NbWS4, nanosheet, -2% in-plane uniaxial strain perpendicular to the shortest lattice vector by DFT (PBEsol) -> E_vac − E_F 5.9 eV
ZrTiSe4 [P21] by SevenNet-0 (machine-learned potential) -> V/N 23 Å³/atom; vs expt.: ZrTiSe4 (P2/m): volume 23.13 Å³/atom (diffraction)
Na2PO8I [#143] by DFT (PBEsol) -> D_calc 1.601 g/cm3, unit cell dimension a 6.114 Å
NiAuAg2In2 [#156] by SevenNet-0 (machine-learned potential) -> elastic stiffness c11 101.8 GPa, elastic stiffness c12 95.56 GPa, elastic stiffness c13 77.23 GPa, elastic stiffness c33 92.86 GPa, elastic stiffness c44 -1.96 GPa
3R-indium monoselenide by MACE-MPA-0+D3(BJ) (machine-learned potential) -> V/N 30 Å³/atom
WGeSi [#107], (001) in-plane biaxial strain of +1% by DFT (PBE) -> V/N 15 Å³/atom
CaFeSi2O6 [C2/c], -1.5% uniaxial strain along [001] by r2SCAN meta-GGA -> V/N 11 Å³/atom; vs expt.: unstrained CaFeSi2O6 (C2/c): volume 11.23 Å³/atom (100 K, diffraction)
LuIn2Si [P4/mmm] by PW91 -> elastic stiffness c33 84.50 GPa, elastic stiffness c44 24.50 GPa, polycrystalline Poisson's ratio ν (Hill average) 0.327, longitudinal wave speed c_L in a polycrystal 3.465 km/s, transverse elastic wave velocity in the polycrystal 1.756 km/s, elastic-constant Debye temperature T_D 208.6 K
SnGe2Si2 [#8] by MACE-MPA-0 (machine-learned potential) (remark: without LO-TO splitting) -> highest-frequency Γ mode without LO–TO splitting 375 cm^-1
Cs4ZnCl6 [#229], at a pressure of 1.5 GPa by DFT (PBEsol) -> static dielectric constant κ 5
sinoite (disilicon dinitride oxide), (001) in-plane biaxial strain of +3% by DFT (PBEsol) -> longest O–X distance (X = first-shell neighbor) 1.655 Å, lattice strain perpendicular to the (001) planes -1.119 %
Sn2CGe [Pmm2], at 4.5 GPa by DFT-LDA -> DOS near E_F (about ±0.2 eV) 0.263 states/eV per atom, mean carrier speed at the Fermi energy 8.427 10⁵ m/s